Computed values

With DFT-PBEsol, we obtain for SnGe3Te4 (#8) a volume of 27.2 Å³ per atom.
Calculations on Be2Br3Cl (#8) with PBEsol+D3 yield a volume of 24.2 Å³ per atom.
With optB88-vdW, we obtain for Bi3SbS2Te4 (#8) a volume of 32.8 Å³ per atom.
As measured, Te (P3121) has a volume of 33.77 Å³/atom (diffraction). With CHGNet 0.3.0+D3(BJ) (machine-learned potential), we obtain for trigonal Te (#152) a volume of 33.6 Å³ per atom.
In the lab, NiFe (P4/mmm) shows a volume of 11.49 Å³/atom (diffraction). Calculations on the Ni-Fe compound NiFe (#187) with DFT-PBEsol yield a volume of 10.8 Å³ per atom.
When CdSe (P63mc) is measured, the volume is 28.05 Å³/atom (diffraction). With DFT (LDA), we obtain for zinc-blende CdSe a volume of 27.5 Å³ per atom.
With PET-OMat-S (machine-learned potential), we obtain for InGaPAs (#6) a volume of 25.0 Å³ per atom.
Calculations on RbLaSi4 (rubidium lanthanum silicide) (#20) with PET-OMat-S (machine-learned potential) yield a volume of 23.9 Å³ per atom.
Experimentally, LiNbO3 (R-3) has a volume of 11.26 Å³/atom (diffraction). Calculations on ilmenite LiNbO3 with PET-OMAD-S (machine-learned potential) yield a volume of 11.0 Å³ per atom.
With PET-MAD-S 1.6 (machine-learned potential), we obtain for SrB6 (strontium boride) (#221) a volume of 10.5 Å³ per atom.
Calculations on GaAlO3 (gallium aluminum oxide) (#148) with SevenNet-l3i5 (machine-learned potential) yield a volume of 9.4 Å³ per atom.
With PET-OMAD-S (machine-learned potential), we obtain for the Al-W compound AlW2 (#69) a volume of 15.3 Å³ per atom.
With MACE-MPA-0+D3(BJ) (machine-learned potential), we obtain for Ga3Al3As3Sb2P (#157) a volume of 24.1 Å³ per atom.
Calculations on the Pt-Al compound Pt3Al (#140) with DFT-PBEsol yield a volume of 14.5 Å³ per atom.
With PET-OMat-S+D3(BJ) (machine-learned potential), we obtain for CdZnSe2 (Pmc21) a volume of 25.5 Å³ per atom.
Calculations on Hf2SnGeO8 (Immm) with SevenNet-0+D3(BJ) (machine-learned potential) yield a volume of 11.7 Å³ per atom.
With PBE+D3(BJ), we obtain for Re3WS4Se4 (#187) a volume of 18.0 Å³ per atom.
Calculations on Ti3AlO6 (titanium aluminum oxide) (#146) with MACE-MPA-0 (machine-learned potential) yield a volume of 10.2 Å³ per atom.
With DFT-PBEsol, we obtain for ZnB2CSi (#31) a volume of 12.4 Å³ per atom.
Calculations on the Ir-Co compound IrCo6 (#12) with MACE-MPA-0 (machine-learned potential) yield a volume of 11.6 Å³ per atom.
With MACE-MPA-0 (machine-learned potential), we obtain for HfZrSe4 (hafnium zirconium selenide) (#166) a volume of 22.0 Å³ per atom.
With PET-OMat-S (machine-learned potential), we obtain for Ag6AsPS6 (#146) (remark: doubtful: it relaxed to a cell whose proportions differ from the given one's by over 8%) a volume of 22.4 Å³ per atom.
With PET-OMat-S (machine-learned potential), we obtain for BaAg2TiS4 (barium silver titanium sulfide) (#23) a volume of 24.7 Å³ per atom.
When Ru (P63/mmc) is measured, the volume is 13.55 Å³/atom (diffraction). Calculations on hcp Ru (P63/mmc) with DFT-r2SCAN yield a volume of 13.5 Å³ per atom.
With PET-MAD-S 1.6 (machine-learned potential), we obtain for Ti4InC2Sb (P-6m2) a volume of 15.0 Å³ per atom.
Calculations on TiRuO4 (Cmmm) with SevenNet-0 (machine-learned potential) yield a volume of 10.8 Å³ per atom.
With DFT-r2SCAN, we obtain for PtPdSi2 (platinum palladium silicide) (#31) a volume of 14.9 Å³ per atom.
Calculations on AuIn (Pm) with PET-MAD-S 1.6 (machine-learned potential) yield a volume of 21.9 Å³ per atom.
Calculations on InLiO (indium lithium oxide) (#123) with DFT-PBE yield a volume of 14.1 Å³ per atom.
With DFT-PBE, we obtain for ZrSn3O8 (zirconium tin oxide) (#42) a volume of 30.8 Å³ per atom.
Calculations on TiGe2O6 (#5) with DFT-PBE yield a volume of 16.1 Å³ per atom.
In experiments on K2PdBr4 (P4/mmm), the volume is 33.79 Å³/atom (diffraction). With DFT-r2SCAN, we obtain for K2PdBr4 (potassium palladium bromide) (#123) a volume of 34.1 Å³ per atom.